crystal	space group	case	theory	remark	magnetic moment per atom [μ_B/atom]	observed
FeNi intermetallic	P4/mmm, #123	with the lattice vectors of FePd	DFT (LDA)	-	1.8	unstrained FeNi (alloy, Fm-3m): saturation moment per atom 1.64 μB (magnetic induction)
Heusler FeCo2In	Fm-3m, #225	uniaxially strained by -2% along [111]	DFT-PBE	-	1.3	-
half-Heusler MnPdSb	F-43m	spins ferromagnetic	DFT-PBEsol	-	1.4	MnPdSb (C1b, F-43m): saturation moment per atom 1.32 μB
AgV3O2F6	P21/c, #14	-	PBE+U	-	0.5	-
RuCoPdNi intermetallic	Pmmm, #47	-	DFT-PBE	-	1.1	-
MnSbS3	R-3, #148	biaxially strained by -1.6% in the (0001) plane	rVV10	-	0.0	-
ScAg2FeF7	Imma	-	DFT-r2SCAN	-	0.0	-
InGaCuO4	R3m	+1.5% uniaxial strain along [11-20]	r²SCAN+D4	-	0.1	-
CoSbO4	I-4m2, #119	biaxially strained by +1.6% in the (100) plane	r²SCAN+rVV10	doubtful	0.3	-
rutile CrO2	P42/mnm	started as rutile	DFT-PBE	-	0.7	saturation moment per atom 0.677 μB
strontium cobalt chromium oxide (SrCo4CrO7)	Cmc21, #36	-	DFT-r2SCAN	-	0.2	-
hafnium vanadium sulfide (Hf3V2S10)	P-3m1, #164	with the lattice vectors of Hf3V2Se10	PBE+D3(BJ)	-	0.1	-
Fe3SSe2	P4/nmm	-	DFT (LDA)	-	0.0	-
Ru2Co5Ge2Si2	P3m1	-	DFT-PBEsol	-	0.2	-
manganese cobalt boride (Mn3CoB4)	Pm, #6	-	WC	-	0.7	-
Ni2SiO4	Fd-3m	spins ferromagnetic	PBEsol+U	-	0.6	-